Computed values

crystal & space group & system & theory & remark & result & experiment \\
\hline
γ-nickel & - & Nb$_{\mathrm{Ni}}$ center, on 1 of 27 sublattice sites & optB88-vdW & doubtful & net spin moment of the cell 11.9 μB & - \\
infinite-layer CaCuO$_2$ & - & - & MS-B86bl & - & density of states within about 0.4 eV of the Fermi level 0.168 states/eV per atom & - \\
Sr$_4$Ni$_3$PdSe$_8$ & #12 & - & DFT (PBEsol) & - & density of states within about 0.4 eV of the Fermi level 0.433 states/eV per atom; energy of mixing from SrPdSe2 and SrNiSe2 in the Cmcm structure 2.739 meV/atom & - \\
Zn$_2$InSb$_2$ & #164 & (10-11) facet, slab thickness = 13.4 Å & DFT (r2SCAN) & - & density of states within about 0.2 eV of the Fermi level 0.351 states/eV per atom & - \\
Fe$_2$CoPt$_3$ & #123 & - & r2SCAN+rVV10 & - & density of states within about 0.4 eV of the Fermi level 0.670 states/eV per atom; spin polarisation near the Fermi level -57.27 %; largest spin moment on one atom 3.268 μB & - \\
ordered Zr$_{0.8}$Ti$_{0.2}$N & #87 & (110) facet, slab thickness = 20.1 Å & r2SCAN+SOC & doubtful: it includes the strain energy of another functional's geometry & surface energy 2.33 J/m² & - \\
Y$_3$Ni$_6$Al$_2$ & #229 & Hf$_{\mathrm{Y}}$ center, on 1 of 12 sublattice sites & GAM & - & density of states within about 0.4 eV of the Fermi level 0.656 states/eV per atom & - \\
BaY$_2$Ag$_3$ & #123 & (110) facet, slab thickness = 7.9 Å & DFT (PBEsol) & - & density of states within about 0.2 eV of the Fermi level 1.051 states/eV per atom & - \\
hexagonal lanthanum bromide & #176 & (0001) facet, slab thickness = 15.6 Å & r2SCAN+D4 & - & electron affinity 3.39 eV & - \\
Hf$_3$CoGe$_2$ & #62 & (001) facet, slab thickness = 10.3 Å & DFT (PBEsol) & - & density of states within about 0.2 eV of the Fermi level 0.737 states/eV per atom & - \\
Na$_2$O (sodium oxide) & #136 & - & DFT (PBEsol) & - & volume 16.5 Å³ per atom & Na2O (Fm-3m): volume 14.25 Å³/atom (diffraction) \\
NbMo & - & (110) film, about 9 Å thick, with Ti for the outermost Nb & BEEF-vdW & doubtful & density of states within about 0.2 eV of the Fermi level 1.210 states/eV per atom & - \\